Simulation summary

crystal; space group; system; theory; theoretical band-gap energy [eV]; experiment
Ca₁₀(AsO₄)₆(O₂); P-3; start: r²SCAN; GW (G0W0@r2SCAN); 5.75; -
Th2SnO5; P21/m; -; HSE06; 2.11; -
MgZnTe₂; Pna2₁; -; r²SCAN; 2.47; -
LiCd₂Al₅Te₁₀; I-4; start: r²SCAN; GW (G0W0@r2SCAN); 3.05; -
RbGaO₂; I-42d; -; HSE06; 4.81; -
hexagonal Mg₃BN₃; -; -; DD-r2SCANH; 3.53; -
MgSc₂Se₄; Imma; -; HSE06; 1.56; MgSc2Se4 (Fd-3m): band gap = 2.3 eV (powder, optical absorption)
Ca₂HgSn₃As₂Se₂; P-3m1; -; HSE06; 0.13; -